First-principles data

| crystal | symmetry | system | experimental value | method | remark | result |
|---|---|---|---|---|---|---|
| Si (silicon) | #12 | uniaxial strain ∥ [100]: +1.2% | unstrained Si (diamond cubic, Fd-3m): highest zone-centre phonon 520 cm⁻¹ (single crystal, micro-Raman) | GFN1-xTB (tight binding) | without LO-TO splitting | top optical phonon 462 cm⁻¹ |
| iron nickel boride (Fe2NiB3) | #63 | -1.5% (001) biaxial strain | - | PBE | - | volume 7.8 Å³ per atom |
| YBr (yttrium monobromide) | #164 | - | - | rVV10 | doubtful: the cell is unstable against strain in DFT | bulk modulus 29 GPa |
| gallium cadmium tin oxide (Ga2Cd3SnO8) | #8 | - | - | SevenNet-0 (machine-learned potential) | without LO-TO splitting | top optical phonon 716 cm⁻¹ |
| CoPt2Ni2 intermetallic | #44 | - | - | PBEsol | - | computed band gap 0.00 eV |
| BaHF (barium hydride fluoride) | #216 | - | - | SevenNet-l3i5 (machine-learned potential) | - | shear modulus (Hill average) 21.89 GPa; Young's modulus (Hill average) 55.14 GPa; elastic constant C11 66.57 GPa; elastic constant C12 24.07 GPa; elastic constant C44 22.33 GPa; Poisson's ratio (Hill average) 0.260 |
| hafnium vanadium selenide (Hf3VSe8) | - | 2D sheet, +0.8% in-plane biaxial strain | - | PBEsol | doubtful | work function 5.28 eV |
| La3TiAl2O9 | P4/mmm | +1% biaxial strain in the (001) plane | - | PBEsol | - | net moment 0.05 μB per atom |
| ClScTe | - | 2D sheet, ε = +2% along the shortest lattice translation, zero transverse strain | - | r2SCAN+rVV10 | - | hole mass (harmonic mean over directions) 1.682 m_e |
| BiSbTe3 | - | 2D sheet, +1.5% in-plane biaxial strain | - | PBEsol | - | mean distance to the nearest neighbour 3.035 Å; height between the outermost atoms 7.350 Å; shortest distance from Bi to its first shell of neighbours 3.057 Å; longest distance from Bi to its first shell of neighbours 3.217 Å |
| pyrite-type nickel disulfide | - | +1% (001) biaxial strain | unstrained NiS2 (pyrite, Pa-3): band gap 0.3 eV | LDA | - | computed band gap 0.00 eV |
| AlB5P6 | #38 | - | - | PBE+D3(BJ) | - | volume 16.5 Å³ per atom |